With optB86b-vdW, we obtain for alpha-Y a net moment of 0.0 μB per atom.
With r2SCAN+D3, we obtain for A15 Nb3Al (Pm-3n) a net moment of 0.0 μB per atom.
Calculations on RuO2 (Pa-3) with DFT-PBE yield a net moment of 0.0 μB per atom.
With vdW-DF3-opt2, we obtain for Co3Al2Si3O12 garnet (remark: in its own antiferromagnetic order) a net moment of 0.0 μB per atom.
Calculations on β-CoAl with MS2 (remark: in its own antiferromagnetic order) yield a net moment of 0.0 μB per atom.
Calculations on Li3NiCoMnO6 (C2) with revPBE (remark: in its own antiferromagnetic order) yield a net moment of 0.0 μB per atom.
Measurements on ZrFe2 (Fd-3m) find a net moment of 1.05 μB/atom (at 4.2 K). Calculations on C15 ZrFe2 (Fd-3m) with DFT-PBEsol yield a net moment of 1.0 μB per atom.
Calculations on Heusler Fe2VSn with LAK yield a net moment of 0.9 μB per atom.
With MS2, we obtain for dwornikite (NiSO4·H2O) (remark: in its own antiferromagnetic order) a net moment of 0.0 μB per atom.
Calculations on Ni2P (P-62m) with hybrid DFT (HSE06) yield a net moment of 0.0 μB per atom.
Calculations on YbB6 (Pm-3m) with BLYP yield a net moment of 0.0 μB per atom.
With MS2, we obtain for skutterudite PrRu4P12 (remark: 4f moments left out) a net moment of 0.0 μB per atom.
With r2SCAN+D4, we obtain for Sr2(VO)3(SeO3)5 (Pnma) (remark: in its own antiferromagnetic order) a net moment of 0.0 μB per atom.
With vdW-DF-cx, we obtain for WTe2 (Pmn21) a net moment of 0.0 μB per atom.
Experimentally, FeBr2 (P-3m1) has a saturation moment per atom of 1.416 μB (in a saturating field, 4.2 K, magnetization above the metamagnetic transition at 3.15 T). Calculations on FeBr2 (P-3m1) with hybrid DFT (HSE06) (remark: in its own antiferromagnetic order) yield a net moment of 0.0 μB per atom.
Calculations on β-FeSO4 with DFT-PBE (remark: in its own antiferromagnetic order) yield a net moment of 0.0 μB per atom.